1. Ac2ZnPb (Fm-3m): r2SCAN meta-GGA bulk modulus 45 GPa
2. trigonal Cd₂ZnS₂Se (P3m1): Stillinger-Weber (force field) volume 24.2 Å³/atom
3. orthorhombic SrHfO₃ (Amm2), under an applied pressure of 10 GPa: RPBE+SOC (remark: doubtful: it includes the strain energy of another functional's geometry) enthalpy relative to the R3m structure -0.020 meV/atom
4. 3C-SiC (F-43m), +1.5% (111) biaxial strain: GFN1-xTB (tight binding) electron effective mass 0.43 m_e [experiment: unstrained SiC (zincblende, F-43m): electron mass 0.31 m_e]
5. CuInSe2 (Amm2): PBE+D3(BJ)+U (remark: doubtful: it includes the strain energy of another functional's geometry) energy relative to the I-42d order 61.87 meV/atom
6. cubic K₂BiNbO₆ (Fm-3m): DFT (PBE) formation energy -1.82 eV/atom
7. GeSb₂S₄, ultrathin sheet, both in-plane lattice constants changed by -0.5%: vdW-DF-cx (remark: doubtful) ionization potential 5.94 eV
8. Pb₂SSe, ultrathin sheet, both in-plane lattice constants changed by +1%: HSE06 hybrid DFT (remark: doubtful) ionization potential 4.68 eV
9. cubic MgZnGa₄O₈ (F-43m): SevenNet-0+D3(BJ) (machine-learned potential) (remark: without LO-TO splitting) highest zone-center phonon 678 cm-1
10. Co2Pd2Mn (R3m), -1.2% biaxial strain in the (0001) plane: DFT (PBEsol) volume 12.6 Å³/atom
11. antiperovskite Fe₃GaC, without spin polarization: LDA+SOC density of states within about 0.4 eV of the Fermi level 1.335 states/eV per atom
12. hexagonal WS₃ (P6/mmm), under an applied pressure of 4 GPa: DFT (PBE) density of states within about 0.4 eV of the Fermi level 0.517 states/eV per atom
13. tetragonal K₂NiO₂ (I4/mmm), -3.6% biaxial (001) strain at constant perpendicular cell length: SevenNet-l3i5 (machine-learned potential) (remark: without LO-TO splitting) highest zone-center phonon 843 cm-1
14. cubic GeTiO₃: SevenNet-l3i5 (machine-learned potential) volume 11.7 Å³/atom
15. WHf2ZrS5Se3 (Pm): r2SCAN+D3(BJ) volume 22.1 Å³/atom
16. trigonal HfPbCSn (P3m1), in the unit cell of GePbCSn: DFT (PBE) density of states within about 0.2 eV of the Fermi level 0.533 states/eV per atom
17. NiAl7 (Cmmm): EAM (force field) volume 15.3 Å³/atom
18. hexagonal InNbC₂ (P6₃mc), -1.2% (11-20) biaxial strain: vdW-DF-C09 (remark: doubtful: the gap is so narrow that the bands may be inverted) hole mass (harmonic mean over directions) 0.729 m_e
19. cubic Rb₂TeCl₆ (Fm-3m): DFT (PBEsol) volume 29.8 Å³/atom [experiment: volume 29.77 Å³/atom (diffraction)]
20. orthorhombic Pb₂ZrTiO₆ (Pmm2), +1% (010) biaxial strain: MACE-MPA-0 (machine-learned potential) (remark: doubtful: it relaxed to a cell whose proportions differ from the given one's by over 8%) energy relative to the unstrained cell 1.041 meV/atom, mean in-plane stress, positive in tension 1.101 GPa
21. monoclinic IrCu₃Al₈ (C2): DFT (PBE) density of states within about 0.4 eV of the Fermi level 0.347 states/eV per atom
22. WMo3 (P2/m): DFT (PBEsol) lattice constant a 2.716 Å, lattice constant b 4.442 Å, lattice constant c 5.199 Å, density 12.68 g/cm³, mean distance to the nearest neighbour 2.714 Å, β of the conventional cell 100.0 °
23. rhombohedral BiSbSeTe₂ (R3m): DFT-LDA formation energy -0.25 eV/atom
24. orthorhombic TiMnO₄ (Cmmm): SevenNet-0 (machine-learned potential) volume 10.2 Å³/atom